Computed values

[LDA] 2H-CuInO2 in P63/mmc, (11-20) surface, 6.6 Å film: CBM depth below vacuum = 4.8 eV
[LDA] MgSb2O6 in P42/mnm, (100) surface, 7.1 Å film: CBM depth below vacuum = 6.7 eV
[PBEsol] ordered In₀.₅Ga₀.₅P₀.₅Sb₀.₅ in P3m1, (112̄0) surface, 8.4-Å-thick slab: CBM depth below vacuum = 3.9 eV
[HSE06@PBE] ordered In₀.₅Ga₀.₅S₀.₅Se₀.₅ in P3m1, two-dimensional structure, layer count 1: CBM depth below vacuum = 4.2 eV
[PBE] TiSiC₂ in P6₃mc, (112̄0) surface, 8.1-Å-thick slab: CBM depth below vacuum = 3.6 eV
[PBEsol] WSSe, neutral S vacancy in a sheet, 36-atom cell (remark: doubtful): CBM depth below vacuum = 4.4 eV
[PBE] tetragonal γ-LiAlO₂, (001) surface, 7.8-Å-thick slab: CBM depth below vacuum = 2.5 eV
[PBEsol] GeSiO4 in Cmmm, (100) surface, 9.1 Å film: CBM depth below vacuum = 5.3 eV
[r2SCAN] wurtzite HgS in P63mc, (10-10) surface, 7.2 Å film: CBM depth below vacuum = 4.8 eV
[r2SCAN] ZrSiC₂ in P6₃mc, (101̄0) surface, 11.4-Å-thick slab: CBM depth below vacuum = 2.8 eV
[PBEsol] ordered BiSbSe₀.₅Te₂.₅, two-dimensional structure (remark: doubtful): CBM depth below vacuum = 4.5 eV
[PBE+D3] α-cristobalite SiO2 in P41212, (001) surface, 5.3 Å film: CBM depth below vacuum = 4.4 eV; vs experiment: SiO2 (amorphous): electron affinity = 0.9 eV (298 K)
[RPBE] MgZnSSe in P3m1, (11-20) surface, 8.1 Å film: CBM depth below vacuum = 3.3 eV
[PBE+D3] ordered Zn₀.₅Hg₀.₅S₀.₅Te₀.₅ in R3m, (112̄0) surface, 6.5-Å-thick slab: CBM depth below vacuum = 3.9 eV
[HSE06@PBE] Y₂O₃ in R3̄c, (0001) surface, 10.1-Å-thick slab: CBM depth below vacuum = 1.0 eV; vs experiment: Y2O3 (Ia-3): electron affinity = 1.84 eV
[HSE06@PBE] Ca3BN3 in P4/mmm, (110) surface, 5.0 Å film: CBM depth below vacuum = 1.8 eV
[PBEsol] SrAlSnH in P3m1, (112̄0) surface, 6.7-Å-thick slab: CBM depth below vacuum = 3.6 eV
[PBEsol] zinc-blende InP in F-43m, (110) surface, 6.2 Å film: CBM depth below vacuum = 4.7 eV; vs experiment: electron affinity = 4.4 eV ((110) face, derived from the photoelectric threshold)
[LDA] ordered HfSe₁.₅S₀.₅, two-dimensional structure: CBM depth below vacuum = 5.3 eV
[PBE+D3(BJ)] HfSn₄S₁₀ in C2/m, two-dimensional structure, layer count 1 (remark: doubtful: the k-mesh, or the interpolation on it, may be too coarse): CBM depth below vacuum = 5.6 eV
[r2SCAN] GeBiSbTe4 in R3m, sheet, 1 layer (remark: doubtful): CBM depth below vacuum = 4.7 eV
[HSE06@PBE] GaSe, sheet: CBM depth below vacuum = 3.3 eV
[PBEsol] YSc₂InN₄ in I4̄m2, (100) surface, 6.9-Å-thick slab: CBM depth below vacuum = 2.9 eV
[LDA] 3R-WS2 in R3m, sheet, 2 layers (remark: doubtful): CBM depth below vacuum = 4.1 eV
[HSE06] Al2SeS, P substituting for Se in a sheet, 1 in 9: CBM depth below vacuum = 4.9 eV
[PBE+D3] ordered Sb₂Se₀.₅S₂.₅ in Cm, two-dimensional structure, layer count 1 (remark: doubtful): CBM depth below vacuum = 5.0 eV
[LDA] Bi₂Te₃ in R3̄m, two-dimensional structure, 3L: CBM depth below vacuum = 4.8 eV; vs experiment: Bi2Te3 (R-3m): electron affinity = 5.2 eV
[LDA] InN, (101̄0) surface, 9.2-Å-thick slab: CBM depth below vacuum = 5.1 eV; vs experiment: InN (P63mc): electron affinity = 5.7 eV
[PBE] ordered CuIn₀.₅Al₀.₅O₂ in R3̄m, (112̄0) surface, 6.1-Å-thick slab: CBM depth below vacuum = 4.3 eV
[revPBE] t-HfO₂, (100) surface, 5.3-Å-thick slab: CBM depth below vacuum = 1.9 eV; vs experiment: HfO2 (phase not stated): electron affinity = 2.5 eV
[PBE] Mg₂ZnO₃ in Immm, (001) surface, 18.1-Å-thick slab: CBM depth below vacuum = 2.9 eV
[HSE03] ordered Sn₀.₂Ge₀.₈Se₀.₂Te₀.₈ in R3m, (112̄0) surface, 6.3-Å-thick slab: CBM depth below vacuum = 4.3 eV